- TaNb3VN5 in P3m1: PET-OMat-S (machine-learned potential) atomic volume 10.6 A^3/atom
- hexagonal LaCu2In3 in P6/mmm, no. 191: HSE06 hybrid DFT atomic volume 21.6 A^3/atom
- monoclinic C2Cl4S2 in P21/c, no. 14: rVV10 atomic volume 21.3 A^3/atom
- rhombohedral Cd8S6SeTe in R3m, no. 160, uniaxial strain ∥ [0001]: +2%: Stillinger-Weber (force field) atomic volume 26.5 A^3/atom
- NaLaLiInCl6 in R3: r2SCAN meta-GGA atomic volume 28.2 A^3/atom
- cubic Be3ZnSe4 in P-43m, no. 215, pressure: 7.5 GPa: vdW-DF3-opt1 atomic volume 16.9 A^3/atom
- BaIn2TeSe3 in C2, -1% biaxial strain in the (100) plane: rev-vdW-DF2 atomic volume 33.3 A^3/atom
- cubic HfAuIn in F-43m, no. 216: MACE-MPA-0 (machine-learned potential) atomic volume 22.8 A^3/atom
- rhombohedral Au2In2SnSb in R3m, no. 160: HSE06 hybrid DFT atomic volume 24.8 A^3/atom
- trigonal Sn6STe5 in P-3m1, no. 164, (10-10)-plane biaxial strain: -1.5%: r2SCAN meta-GGA atomic volume 30.4 A^3/atom
- trigonal NbTi5C6 in P-3m1, no. 164: HSE06 hybrid DFT atomic volume 10.2 A^3/atom
- orthorhombic GaInNAs in Pmn21, no. 31: DFT-LDA atomic volume 18.2 A^3/atom
- rhombohedral KLi6BiO6 in R-3m, no. 166: DFT (PBEsol) atomic volume 10.7 A^3/atom [observed: volume 10.65 Å³/atom (293 K, diffraction)]
- Ti2TaSn in P4/mmm: r2SCAN+rVV10 atomic volume 18.0 A^3/atom
- orthorhombic TiZrGe2Si2 in F222, no. 22: r2SCAN+SOC atomic volume 16.2 A^3/atom
- orthorhombic Ga4NP2Sb in Pmm2, no. 25: HISS+SOC atomic volume 19.2 A^3/atom
- CaF2-type PtAl2: TPSS atomic volume 17.3 A^3/atom [observed: volume 17.20 Å³/atom (diffraction)]
- hexagonal ZnSe in P63/mmc, no. 194: r2SCAN meta-GGA atomic volume 19.0 A^3/atom [observed: ZnSe (F-43m): volume 22.55 Å³/atom (diffraction)]
- rhombohedral Ta2CoAl3 in R-3m, no. 166, pressure: 10 GPa: HSE06 hybrid DFT atomic volume 13.8 A^3/atom
- FrNiH in Cmcm: r2SCAN+rVV10 atomic volume 23.5 A^3/atom
- tetragonal Cu2CdGeTe4 in I-42m, no. 121, uniaxial strain ∥ [001]: -1.6%: HSE06 hybrid DFT atomic volume 28.8 A^3/atom
- Ba2B2S5 in P1: r2SCAN meta-GGA atomic volume 28.6 A^3/atom
- cubic Mg6SnO8 in Fm-3m, no. 225: MACE-MPA-0 (machine-learned potential) atomic volume 10.9 A^3/atom
- rhombohedral Ga2In3N5 in R3m, no. 160: MACE-MPA-0 (machine-learned potential) atomic volume 14.3 A^3/atom
- Zn2SnSiN4 in I-4: r2SCAN+D3(BJ) atomic volume 11.6 A^3/atom
- MoTiSiGe3 in C2, -2.25% biaxial strain in the (010) plane: optB88-vdW atomic volume 15.5 A^3/atom
- tetragonal Rb2Li2SSe in P4mm, no. 99: BLYP atomic volume 26.9 A^3/atom
- Sr2TeI2 in R-3m: rVV10 atomic volume 42.0 A^3/atom
- rhombohedral AlB3As4 in R3m, no. 160, pressure: 10 GPa: DFT (PBEsol) atomic volume 14.4 A^3/atom
- orthorhombic CuSe in Pmmn, no. 59: DFT-LDA atomic volume 17.2 A^3/atom [observed: CuSe (P63/mmc): volume 19.31 Å³/atom (diffraction)]
- GaAlN2 in I-42d, -2.25% biaxial strain in the (001) plane: DFT (PBEsol) atomic volume 10.7 A^3/atom
- tetragonal Y2RuNi in P4/mmm, no. 123: r2SCAN+rVV10 atomic volume 19.1 A^3/atom